First-principles data

monoclinic Al2Te2BrI (Cm) | PET-OMat-S+D3(BJ) (machine-learned potential) | volume 34.0 Å³ per atom
Re3Sn (Pm-3n) | r2SCAN-L | formation energy 0.66 eV per atom
monoclinic strontium metaniobate (C2/m) | HSEsol | computed band gap 5.14 eV; vs measured: SrNb2O6 (P21/c): band gap = 4.18 eV (powder, UV-vis diffuse reflectance absorption edge)
Cr3N (P6322), -1.5% biaxial strain in the (0001) plane | HSE12s | lowest optical phonon at the zone centre (negative if imaginary) -217.1 cm⁻¹
cubic HfRuCoGa (F-43m) | HSE06 | volume 14.2 Å³ per atom
wurtzite aluminum nitride (P6_3mc), +0.5% uniaxial strain along [0001] | SCAN+rVV10 | energy relative to the unstrained cell 0.229 meV/atom | uniaxial stress, positive in tension 1.768 GPa
tetragonal BaCuTe2 (I-4m2) | PBEsol | lattice constant a 4.446 Å | lattice constant c 11.73 Å | density 6.531 g/cm³ | mean distance to the nearest neighbour 2.808 Å
orthorhombic BaAgGe3 (Fmm2) | r2SCAN | density of states within about 0.4 eV of the Fermi level 0.268 states/eV per atom | highest zone-centre vibration of the computed cell 200.8 cm⁻¹
orthorhombic BaCu4As2 (Cmmm), at 10 GPa | LDA | density of states within about 0.2 eV of the Fermi level 0.354 states/eV per atom
rhombohedral MgSc2HfO6 (R-3) | mBJ | hole mass (harmonic mean over directions) 3.392 m_e
rhombohedral FeRh2In (R-3m), +2% biaxial strain in the (0001) plane | r2SCAN (remark: not the ground state) | lattice constant a 4.472 Å | lattice constant c 10.61 Å | density 10.21 g/cm³ | mean distance to the nearest neighbour 2.646 Å | shortest distance from In to its first shell of neighbours 2.665 Å | longest distance from In to its first shell of neighbours 2.725 Å
rhombohedral NiAgCu3 (R3m) | PBEsol | formation energy 0.12 eV per atom
monoclinic Mn2SnSe4 (P2/m) | AM05 (remark: doubtful: it includes the strain energy of another functional's geometry) | formation energy -0.31 eV per atom
rhombohedral RbPt2Se3 (R-3m) | HSE06 | computed smallest direct gap 1.794 eV
rhombohedral Ge5Sn3 (R3m) | optB88-vdW | volume 28.8 Å³ per atom
monoclinic wolframite-type copper(II) tungstate (P2/c), +1% biaxial strain in the (010) plane | HSE06 (remark: not the ground state) | volume 11.1 Å³ per atom; vs measured: unstrained CuWO4 (P-1): volume = 11.02 Å³/atom (diffraction)
orthorhombic SrLuAgSe3 (Cmcm) | r2SCAN | volume 25.1 Å³ per atom
cubic Ba2AlBiO6 (Fm-3m) | r2SCAN | volume 13.4 Å³ per atom
monoclinic BiSb3SeTe5 (Pm), on the lattice of InSb3SeTe5 | PET-OMat-S+D3(BJ) (machine-learned potential) | lowest optical phonon at the zone centre (negative if imaginary) 45.87 cm⁻¹
orthorhombic Fe6Al3VSi2 (Cmmm), +1.6% uniaxial strain along [001], other dimensions held | PBEsol (remark: without LO-TO splitting) | highest zone-center phonon 388 cm⁻¹
tetragonal Ti2NiAg (P4/mmm) | PBEsol | elastic constant C13 121.4 GPa | elastic constant C33 198.3 GPa | elastic constant C44 75.04 GPa | Drude plasma energy (mean over directions) 5.392 eV | Drude plasma energy (in the basal plane) 5.693 eV | Drude plasma energy (along c) 4.732 eV
Cd4SnS5 (I4/mmm) | HSE06 | formation energy -0.58 eV per atom
orthorhombic HgSnAsSb (I2_12_12_1) | PBEsol | density of states within about 0.2 eV of the Fermi level 0.092 states/eV per atom | shear modulus (Hill average) 18.47 GPa | Young's modulus (Hill average) 49.17 GPa | Poisson's ratio (Hill average) 0.331 | longitudinal speed of sound in a polycrystal 3.262 km/s | transverse speed of sound in a polycrystal 1.639 km/s
BaRhO6I (P312), +2.25% shear strain between [11-20] and [0001] | PBEsol | static dielectric constant 11.2
tetragonal MgZr3N4 (I4/mmm) | PBEsol | elastic constant C33 484.8 GPa | elastic constant C44 153.7 GPa | Poisson's ratio (Hill average) 0.212 | longitudinal speed of sound in a polycrystal 8.599 km/s | transverse speed of sound in a polycrystal 5.198 km/s | elastic Debye temperature 758.7 K
KNaTiF6 (P312) | PBEsol (remark: without LO-TO splitting) | highest zone-center phonon 583 cm⁻¹
tetragonal YTiC (P4/nmm) | MACE-MPA-0 (machine-learned potential) | formation energy -0.20 eV per atom
orthorhombic AuPd3In2 (Amm2) | PBEsol | bulk modulus 152 GPa
Ta3ZrW2C3 (P3m1) | PET-OMat-S (machine-learned potential) | lowest optical phonon at the zone centre (negative if imaginary) 45.09 cm⁻¹
1T-titanium(IV) sulfide | HSE06+D3(BJ) | computed band gap 0.38 eV; vs measured: band gap = 0.2 eV (approximate, degenerate semiconductor)
cubic ZrAuGa (F-43m) | r2SCAN | lattice constant a 6.264 Å | density 9.673 g/cm³ | mean distance to the nearest neighbour 2.712 Å | shortest distance from Au to another atom 2.712 Å
B3 beryllium sulphide, +2% biaxial strain in the (110) plane | OFR2 | volume 14.8 Å³ per atom